{"formula": "rock-salt CaTe", "sg": "Fm-3m", "case": "(110) surface, 4.5 Å film", "xc": "LAK", "E_vac − E_CBM [eV]": 2.51, "experiment": "CaTe (Fm-3m): electron affinity 3.53 eV (temperature dependence of conductivity and thermionic emission)"}
{"formula": "Zn2SeTe (11-20) surface", "sg": "#160", "case": "6.2 Å film", "xc": "LDA", "E_vac − E_CBM [eV]": 3.90}
{"formula": "MgHg2Te3", "sg": "I-4m2", "case": "(100) surface, 4.6 Å film", "xc": "PBE", "E_vac − E_CBM [eV]": 3.79}
{"formula": "Ga3PAsSb (11-20) surface", "sg": "#156", "case": "4.0 Å film", "xc": "PBE", "E_vac − E_CBM [eV]": 3.55}
{"formula": "rhombohedral perovskite CsGeCl3 (11-20) surface", "case": "3.9 Å film", "xc": "HSE06@PBE", "E_vac − E_CBM [eV]": 1.97}
{"formula": "Al2Ga2GeO8 (001) surface", "sg": "#12", "case": "15.2 Å film", "xc": "PBEsol", "E_vac − E_CBM [eV]": 5.29}
{"formula": "SnSiO4", "sg": "P-421m", "case": "(100) surface, 8.9 Å film", "xc": "PBEsol", "E_vac − E_CBM [eV]": 5.48}
{"formula": "Ge5SiP6", "sg": "Cm", "case": "sheet, 1 layer", "xc": "PBE+D3(BJ)", "E_vac − E_CBM [eV]": 3.99}
{"formula": "Al3P2As", "sg": "Imm2", "case": "(010) surface, 11.7 Å film", "xc": "PBEsol", "E_vac − E_CBM [eV]": 4.55}
{"formula": "Cs2SnCl6", "sg": "Fm-3m", "case": "(111) surface, 11.5 Å film", "xc": "revPBE", "E_vac − E_CBM [eV]": 3.85}
{"formula": "CoYSrO4 (100) surface", "sg": "#107", "case": "7.4 Å film", "xc": "r2SCAN+rVV10", "E_vac − E_CBM [eV]": 3.14}
{"formula": "In3As2Sb (100) surface", "sg": "#44", "case": "4.5 Å film", "xc": "PBE", "E_vac − E_CBM [eV]": 3.69}